Computed values

We ran PBEsol on AgMo [Cmmm, no. 65] (uniaxial strain ∥ [001]: +2%, transverse dimensions constant) and found that its density of states within about 0.2 eV of the Fermi level is 0.690 states/eV per atom, its mean Fermi velocity is 5.488 10⁵ m/s, its energy relative to the unstrained cell is 4.560 meV/atom and its uniaxial stress, positive in tension is 4.916 GPa.

We ran r2SCAN on HfTiPb₂O₆ [P4/mmm, no. 123] (P = 4 GPa) and found that its lattice constant a is 4.021 Å, its lattice constant c is 7.964 Å, its density is 9.503 g/cm³, its mean distance to the nearest neighbour is 2.132 Å, its shortest distance from O to its first shell of neighbours is 1.909 Å and its longest distance from O to its first shell of neighbours is 2.072 Å.

We ran optB86b-vdW on a 2D sheet of MnPS₃ (manganese phosphorus trisulfide) (constrained to the MnPSe₃ lattice) and found that its ionization energy is 5.58 eV.

When HfAl₂BaO₆ [P4/mmm, no. 123] is calculated with SevenNet-l3i5 (machine-learned potential), the formation energy is -2.85 eV per atom.

We ran PBE on Bi₂MnSe₂Te₂ [R3m, no. 160] (+2% biaxial strain parallel to (0001)) and found that its magnetic moment is 0.71 μB per atom.

When Mn3NiF8 [P2/m] is calculated with SevenNet-l3i5 (machine-learned potential), the volume is 13.2 Å³ per atom.

When CdF2 [P42/mnm] (at 2.5 GPa) is calculated with PBEsol, the volume is 14.9 Å³ per atom. When CdF2 (Fm-3m) at ambient pressure is measured, the volume is 13.03 Å³/atom (diffraction).

When cubic STO (-3% biaxial strain parallel to (111)) is calculated with PBE, the computed smallest direct gap is 2.023 eV. In experiments on unstrained SrTiO3 (cubic perovskite, Pm-3m), the smallest direct gap is 3.75 eV (Γ-Γ).

When Re₃B [Cmcm, no. 63] (P = 15 GPa) is calculated with LDA, the density of states within about 0.2 eV of the Fermi level is 0.540 states/eV per atom.

When HfSSe [P3m1] (-2.4% biaxial strain in the (0001) plane) is calculated with optB88-vdW, the energy relative to the unstrained cell is 13.84 meV/atom and the mean in-plane stress, positive in tension is -3.962 GPa.

When SnNiCu₂ [F-43m, no. 216] (P = 10 GPa) is calculated with PBE, the lattice constant a is 5.940 Å, the density is 9.651 g/cm³, the mean distance to the nearest neighbour is 2.572 Å, the shortest distance from Ni to its first shell of neighbours is 2.572 Å, the longest distance from Ni to its first shell of neighbours is 2.572 Å and the change in volume is -6.352 %.

When Ni6MnSe8 [Fm-3m] is calculated with LDA, the volume is 15.3 Å³ per atom.

We ran HSE03 on SnC (tin carbide) [P6₃mc, no. 186] (initial symmetry P63mc) and found that its computed band gap is 1.45 eV.

When MoSeTe [P-3m1, no. 164] is calculated with LDA, the lowest optical phonon at the zone centre (negative if imaginary) is 28.47 cm⁻¹.

We ran PET-OMat-S (machine-learned potential) on Al₂NiRu [P4/mmm, no. 123] ([100] axis strained uniaxially by -1%) and found that its energy relative to the unstrained cell is 0.815 meV/atom and its uniaxial stress, positive in tension is -1.996 GPa.

When Ca3ZrSn2O9 [Cmmm] is calculated with PBEsol (remark: doubtful), the hole mass (harmonic mean over directions) is 1.171 m_e.

When Bi₄AsTe₄Cl [C2/m, no. 12] is calculated with PBE+D3(BJ), the volume is 31.3 Å³ per atom.

We ran rev-vdW-DF2 on WVS₃Se [P3m1, no. 156] and found that its density is 6.262 g/cm³, its mean distance to the nearest neighbour is 2.408 Å, its lattice constant a is 3.203 Å, its lattice constant c is 12.23 Å and its mean distance from the V site to its 6 nearest neighbours is 2.363 Å.

When Nb₂YLaO₈ [C2, no. 5] (+3% biaxial strain parallel to (010)) is calculated with PBEsol, the volume is 13.3 Å³ per atom.

We ran LDA on SiZrO₄ [Pmmn, no. 59] and found that its density is 5.157 g/cm³, its mean distance to the nearest neighbour is 1.866 Å, its lattice constant a is 3.083 Å, its lattice constant b is 3.524 Å, its lattice constant c is 10.86 Å and its mean distance from the Si site to its 8 nearest neighbours is 2.152 Å. When SiZrO4 (α, I41/amd) is measured, the density is 4.7 g/cm³.

When Co₂Rh [C2/m, no. 12] is calculated with rSCAN, the density of states within about 0.2 eV of the Fermi level is 0.926 states/eV per atom, the spin polarisation near the Fermi level is -61.49 % and the largest spin moment on one atom is 1.994 μB.

When AlGaIn₂O₆ [R3, no. 146] (+2.4% biaxial strain parallel to (0001)) is calculated with HSE06@PBE, the computed smallest direct gap is 3.230 eV.

We ran PBE+D3(BJ) on B1 magnesium telluride (initialized in the P3121 phase) and found that its volume is 25.4 Å³ per atom. Measurements on MgTe (P63mc) find a volume of 33.00 Å³/atom (diffraction).

When Zn₂MgO₃ [P3m1, no. 156] is calculated with PET-MAD-S 1.6 (machine-learned potential), the volume is 11.8 Å³ per atom.